With DFT (r2SCAN), we obtain for NiPtZr2 (P21/m, No. 11) a lattice constant a of 5.395 Å, a unit-cell edge length b of 4.165 Å, a c of 6.727 Å, a density of 10.10 g/cm^3, an average nearest-neighbor distance of 2.716 Å and an angle β between the conventional lattice vectors a and c of 108.5 °.
With DFT (r2SCAN), we obtain for Ni7PtCoFe3 (Pmmm, No. 47) a lattice constant a of 3.544 Å, a unit-cell edge length b of 3.610 Å, a c of 10.65 Å, a density of 10.14 g/cm^3 and an average nearest-neighbor distance of 2.481 Å.
In experiments on Zr3O (P6322), a = 5.617, c = 5.185 Å (powder, doped, neutron diffraction). With DFT (r2SCAN), we obtain for Zr3O (P6322, No. 182) (at 20 GPa) a lattice constant a of 5.439 Å, a c of 5.003 Å, a density of 7.504 g/cm^3, an average nearest-neighbor distance of 2.198 Å, a minimum first-shell coordination distance d_min of Zr of 2.198 Å and a longest Zr bond length in the first coordination shell of 2.198 Å.
Calculations on Al5Ni2Co2Rh (P4/mmm, No. 123) with DFT (r2SCAN) yield a lattice constant a of 2.868 Å, a c of 14.43 Å, a density of 6.619 g/cm^3 and an average nearest-neighbor distance of 2.476 Å.
In the lab, C10H10Cl2HgN6O2 (P-1) shows a = 3.845, b = 6.417, c = 14.854 Å (single crystal, 298 K, single-crystal X-ray diffraction, on the paper's own axes). Calculations on C10H10Cl2HgN6O2 (P-1, No. 2) (at 1.5 GPa) with HSE06+D3 yield a lattice constant a of 3.715 Å, a unit-cell edge length b of 6.180 Å, a c of 14.28 Å, a density of 2.703 g/cm^3, an average nearest-neighbor distance of 1.277 Å and a minimum first-shell coordination distance d_min of N of 1.009 Å.
Measurements on Ge (P63/mmc) find a = 3.986, c = 6.577 Å (nanostructure, synchrotron X-ray diffraction). Measurements on Ge (diamond type, Fd-3m) find a density of 5.35 g/cm³. With DFT (r2SCAN), we obtain for hexagonal-diamond Ge (P63/mmc) a lattice constant a of 3.995 Å, a c of 6.597 Å, a density of 5.289 g/cm^3, an average nearest-neighbor distance of 2.452 Å, a minimum first-shell coordination distance d_min of Ge of 2.452 Å and a longest Ge bond length in the first coordination shell of 2.468 Å.
As measured, unstrained YFe2Ge2 (I4/mmm) has a = 3.966, c = 10.43 Å (polycrystal, powder X-ray diffraction). Calculations on YFe2Ge2 (I4/mmm) (+2.25% biaxial strain in the (001) plane) with DFT (PBEsol) yield a lattice constant a of 4.040 Å, a density of 7.306 g/cm^3, an average nearest-neighbor distance of 2.473 Å, a minimum first-shell coordination distance d_min of Fe of 2.307 Å and a longest Fe bond length in the first coordination shell of 2.307 Å.
Experiment gives C24H15AsF6O8S8 (P-1) a = 7.225, b = 10.486, c = 10.834 Å (270 K, synchrotron X-ray diffraction, on the paper's own axes). With rVV10, we obtain for C24H15AsF6O8S8 (P-1) a lattice constant a of 7.113 Å, a unit-cell edge length b of 10.22 Å, a c of 10.76 Å, a density of 2.065 g/cm^3 and an average nearest-neighbor distance of 1.343 Å.
Calculations on IrHfSr2O6 (C2/m, No. 12) (at 10 GPa) with DFT (r2SCAN) yield a lattice constant a of 9.672 Å, a unit-cell edge length b of 5.556 Å, a c of 5.658 Å, a density of 8.630 g/cm^3, an average nearest-neighbor distance of 2.086 Å and a mean bond length between the Ir site and its 6 nearest neighbours of 1.979 Å.
Calculations on CuGe4Se3Te2 (I4mm, No. 107) (at 4 GPa) with DFT (r2SCAN) yield a lattice constant a of 3.931 Å, a c of 27.98 Å, a density of 6.501 g/cm^3, an average nearest-neighbor distance of 2.588 Å, a minimum first-shell coordination distance d_min of Cu of 2.605 Å and a longest Cu bond length in the first coordination shell of 2.779 Å.
With DFT (r2SCAN), we obtain for Hg4CdZnS2Se4 (Cm, No. 8) (+3% biaxial strain in the (100) plane) a lattice constant a of 7.101 Å, a unit-cell edge length b of 13.14 Å, a c of 7.139 Å, a density of 6.783 g/cm^3, an average nearest-neighbor distance of 2.537 Å and a minimum first-shell coordination distance d_min of S of 2.347 Å.
With HSE06+D3, we obtain for Al2MgGeO6 (P-3m1, No. 164) (-0.8% biaxial strain in the (0001) plane) a lattice constant a of 2.925 Å, a c of 14.08 Å, a density of 3.929 g/cm^3, an average nearest-neighbor distance of 1.813 Å, a minimum first-shell coordination distance d_min of Al of 1.684 Å and a longest Al bond length in the first coordination shell of 1.794 Å.
Calculations on FeNi9Zn2 (P4/mmm) (at 7.5 GPa) with DFT (r2SCAN) yield a lattice constant a of 3.488 Å, a c of 10.44 Å, a density of 9.343 g/cm^3, an average nearest-neighbor distance of 2.453 Å, a minimum first-shell coordination distance d_min of Zn of 2.465 Å and a longest Zn bond length in the first coordination shell of 2.486 Å.
Calculations on InSn2AgTe4 (P2/m, No. 10) with DFT (r2SCAN) yield a lattice constant a of 7.523 Å, a unit-cell edge length b of 4.400 Å, a c of 7.575 Å, a density of 6.827 g/cm^3 and an average nearest-neighbor distance of 3.057 Å.
With DFT (r2SCAN), we obtain for Ru2NiCu5 (C2/m) (at 10 GPa) a lattice constant a of 5.384 Å, a unit-cell edge length b of 8.410 Å, a c of 4.824 Å, a density of 10.35 g/cm^3, an average nearest-neighbor distance of 2.412 Å and a minimum first-shell coordination distance d_min of Ni of 2.412 Å.
With DFT (PBEsol), we obtain for AgCoMo2 (Pmm2, No. 25) a lattice constant a of 2.666 Å, a unit-cell edge length b of 4.369 Å, a c of 4.856 Å, a density of 10.53 g/cm^3 and an average nearest-neighbor distance of 2.662 Å.
With DFT (r2SCAN), we obtain for Sn4Zn2S3Se3 (C2/m) (at 4.5 GPa) a lattice constant a of 20.59 Å, a unit-cell edge length b of 3.919 Å, a c of 6.815 Å, a density of 6.008 g/cm^3, an average nearest-neighbor distance of 2.718 Å and a minimum first-shell coordination distance d_min of S of 2.526 Å.
When Ag3AsO4 (H2_1, P-43n) at ambient pressure is measured, a = 6.132 Å (90 K, diffraction). When Ag3AsO4 (P-43n) at ambient pressure is measured, the density is 6.657 g/cm³. Calculations on Ag3AsO4 (P-43n) (at 2 GPa) with DFT (r2SCAN) yield a lattice constant a of 6.100 Å, a density of 6.766 g/cm^3, an average nearest-neighbor distance of 1.949 Å, a minimum first-shell coordination distance d_min of O of 1.708 Å, a longest O bond length in the first coordination shell of 1.708 Å and a ΔV/V of -2.141 %.
With DFT (PBEsol), we obtain for SnGa2Rh2 (P-3m1, No. 164) a lattice constant a of 4.364 Å, a c of 5.098 Å, a density of 9.164 g/cm^3 and an average nearest-neighbor distance of 2.503 Å.
With DFT (r2SCAN), we obtain for InAuSc2 (P4/mmm, No. 123) a lattice constant a of 3.417 Å, a c of 7.180 Å, a density of 7.955 g/cm^3 and an average nearest-neighbor distance of 2.968 Å.
Calculations on lanthanum lutetium oxide (Pnma, No. 62) with DFT (r2SCAN) yield a lattice constant a of 6.015 Å, a unit-cell edge length b of 8.387 Å, a c of 5.825 Å, a density of 8.179 g/cm^3, an average nearest-neighbor distance of 2.243 Å and a minimum first-shell coordination distance d_min of O of 2.204 Å.
With r2SCAN+D3(BJ), we obtain for C18H8N4Se2 (C2/m, No. 12) (at 1 GPa) a lattice constant a of 10.85 Å, a unit-cell edge length b of 18.04 Å, a c of 3.251 Å, a density of 2.311 g/cm^3, an average nearest-neighbor distance of 1.256 Å and an average Se-site bond length (first coordination sphere) of 1.881 Å.
With hybrid DFT (HSE06), we obtain for VZnPO6 (Cm, No. 8) (remark: doubtful: two programs disagree under PBEsol) a lattice constant a of 9.678 Å.
Calculations on AuFe2CrN (P4/mmm, No. 123) with DFT (PBEsol) yield a lattice constant a of 3.852 Å, a c of 3.804 Å, a density of 11.02 g/cm^3 and an average nearest-neighbor distance of 2.073 Å.